Simulation summary

Within r2SCAN, Fr4CuBr3 (Cmmm) is found to have an atomic volume of 52.1 Å^3/atom.

YZrTaO<sub>6</sub> (P4<sub>2</sub>nm, No. 102) was studied in HSE06+BSE, where its E<sub>B</sub> of the lowest-lying direct exciton equals 0.537 eV and its refractive index at 589 nm including excitonic effects equals 2.228.

cubic boron monoarsenide (F-43m, No. 216) ((110) in-plane biaxial strain of +1%) was studied in PBEsol (remark: without LO-TO splitting), where its top zone-centre optical mode equals 686 cm⁻¹. In experiments on unstrained BAs (zinc blende, F-43m), the highest zone-centre phonon is 698 cm⁻¹ (single crystal, 294 K, Raman spectroscopy).

TaRuSi (Cmcm, No. 63) was studied in r2SCAN, where its mass density equals 11.65 g cm⁻³, its mean NN distance equals 2.464 angstrom, its lattice parameter along the a axis equals 3.597 angstrom, its b-axis lattice constant equals 9.246 angstrom, its cell parameter along the c axis equals 5.314 angstrom and its mean bond length between the Ru site and its 6 nearest neighbours equals 2.486 angstrom.

Ga<sub>7</sub>As<sub>4</sub>Sb<sub>3</sub> (R3m, No. 160) was studied in PBEsol, where its polycrystalline shear modulus in the Voigt-Reuss-Hill approximation equals 34.47 GPa, its Young's modulus E in the Hill approximation equals 86.68 GPa, its C<sub>11</sub> equals 108.9 GPa, its C<sub>12</sub> equals 38.24 GPa, its C<sub>13</sub> equals 29.95 GPa and its C<sub>33</sub> equals 122.0 GPa.

KRbGa<sub>2</sub>F<sub>6</sub> (P1, No. 1) was studied in SCAN, where its computed band gap equals 5.33 eV.

BaSrSc<sub>4</sub>In<sub>2</sub>Ga<sub>2</sub> (Amm2, No. 38) was studied in PET-OMat-S (machine-learned potential), where its atomic volume equals 28.4 Å^3/atom.

Hg<sub>6</sub>BeS<sub>2</sub>Se<sub>5</sub> (R3m, No. 160) was studied in vdW-DF2, where its atomic volume equals 30.5 Å^3/atom.

CuRh2Pt (I4/mmm) (on the lattice of IrRh2Pt) was studied in r2SCAN, where its phonon-limited basal-plane resistivity at 300 K equals 12.96 uOhm cm, its phonon resistivity ρ<sub>ph</sub> parallel to c at T = 300 K equals 34.55 uOhm cm, its electron-phonon interaction constant lambda equals 0.277 and its electron MFP at 300 K equals 7.476 nm.

LaCuGa3 (Fmm2) was studied in HSE06, where its atomic volume equals 19.3 Å^3/atom. In the lab, LaCuGa3 (I4mm) shows a volume of 19.17 Å³/atom (293 K, diffraction).

Mg<sub>3</sub>ZnSe<sub>4</sub> (R-3m, No. 166) was studied in HSE06, where its atomic volume equals 20.0 Å^3/atom.

Ba2SrS3 (Immm) was studied in r2SCAN, where its ΔH<sub>f</sub> equals -2.44 eV/atom.

HfZrS2Se2 (C2/m) was studied in r²SCAN+rVV10, where its lowest q = 0 optical phonon frequency ν<sub>opt</sub> (minus sign if imaginary) equals 58.98 cm⁻¹.

Sc<sub>2</sub>InGaN<sub>4</sub> (P2/m, No. 10) ((001) in-plane biaxial strain of +0.8%) was studied in HSE06, where its computed minimum direct energy gap equals 3.074 eV.

Within PET-OMat-S (machine-learned potential), Ba<sub>4</sub>SbCl<sub>5</sub> (Immm, No. 71) is found to have a Θ<sub>D</sub> (elastic) of 171.8 K.

Within LDA, In2Al3N5 (I-4m2) is found to have an atomic volume of 12.0 Å^3/atom.

Ag<sub>2</sub>ZnF<sub>4</sub> (I-4, No. 82) was studied in PBEsol (remark: without LO-TO splitting), where its top zone-centre optical mode equals 473 cm⁻¹.

BaLa<sub>2</sub>Zn<sub>3</sub> (P4/mmm, No. 123) was studied in PET-MAD-S 1.6 (machine-learned potential), where its polycrystalline shear modulus in the Voigt-Reuss-Hill approximation equals 15.42 GPa, its Young's modulus E in the Hill approximation equals 40.57 GPa, its C<sub>11</sub> equals 51.06 GPa, its C<sub>12</sub> equals 27.96 GPa, its C<sub>13</sub> equals 29.79 GPa and its C<sub>33</sub> equals 53.21 GPa.

Y<sub>6</sub>CoO<sub>12</sub> (R-3, No. 148) (lattice fixed to that of Sc<sub>6</sub>CoO<sub>12</sub>) was studied in HSE06 (remark: doubtful: the run may have ended in a false, metastable or unconverged electronic or spin state), where its computed band gap equals 0.00 eV.

rhombohedral ScK2RbCl6 (R-3) (+1.5% uniaxial deformation along [11-20]) was studied in r²SCAN+D3(BJ) (remark: without LO-TO splitting), where its top zone-centre optical mode equals 291 cm⁻¹.

In<sub>4</sub>PN<sub>2</sub>Sb (Pm, No. 6) was studied in r2SCAN, where its atomic volume equals 21.7 Å^3/atom.

FeCo<sub>2</sub>Mg<sub>4</sub> (I4/mmm, No. 139) (lattice fixed to that of FeCo<sub>2</sub>Al<sub>4</sub>) was studied in r2SCAN, where its density of states within about 0.2 eV of the Fermi energy equals 0.587 states/eV per atom, its spin polarisation in the vicinity of the Fermi level equals -40.09 % and its maximum local spin moment equals 2.492 μ_B.

Within HSE06+D3(BJ), HfZrPtS6 (P3m1) (+1.5% biaxial strain in the (0001) plane) is found to have a computed band gap of 1.02 eV.

Pt<sub>3</sub>Pd (Cmmm, No. 65) was studied in r2SCAN, where its density of states within about 0.2 eV of the Fermi energy equals 1.771 states/eV per atom, its average Fermi velocity equals 3.322 10⁵ m/s, its direction-averaged Drude plasma frequency equals 7.745 eV and its product of resistivity and electron mean free path, averaged over directions equals 4.195 10⁻¹⁶ Ω m².

CsAlTe<sub>2</sub> (C2/c, No. 15) was studied in LDA, where its ΔH<sub>f</sub> equals -0.86 eV/atom.

Within r2SCAN, SrZn<sub>2</sub>Cl<sub>2</sub>F<sub>4</sub> (Cm, No. 8) is found to have a ⟨ε<sub>∞</sub>⟩ of 2.602 and a n<sub>∞</sub> (orientational average) of 1.613.

RbKCd<sub>2</sub>As<sub>2</sub> (P4mm, No. 99) was studied in r2SCAN, where its average electron effective mass equals 0.10 m_e.

eta-Hf3N2 (R-3m) was studied in r²SCAN+SOC, where its atomic volume equals 13.8 Å^3/atom.

Within PET-OMAD-S (machine-learned potential), TaRh (P4/mmm, No. 123) is found to have a bulk elastic modulus of 235 GPa.

LuInV<sub>2</sub>O<sub>8</sub> (I-4m2, No. 119) was studied in PET-MAD-S 1.6 (machine-learned potential), where its highest Γ-point phonon frequency of the simulation cell equals 925.0 cm⁻¹.

La3Y2LuSb3As3 (Cm, #8) was studied in optB88-vdW, where its density of states within about 0.4 eV of the Fermi energy equals 0.171 states/eV per atom.

W2CoPt (Pmm2) was studied in PET-OMat-S (machine-learned potential), where its polycrystalline shear modulus in the Voigt-Reuss-Hill approximation equals 114.3 GPa, its Young's modulus E in the Hill approximation equals 299.3 GPa, its ν<sub>VRH</sub> equals 0.309, its polycrystalline longitudinal sound velocity equals 4.815 km/s, its transverse wave speed c<sub>T</sub> in a polycrystalline solid equals 2.534 km/s and its Θ<sub>D</sub> (elastic) equals 346.0 K.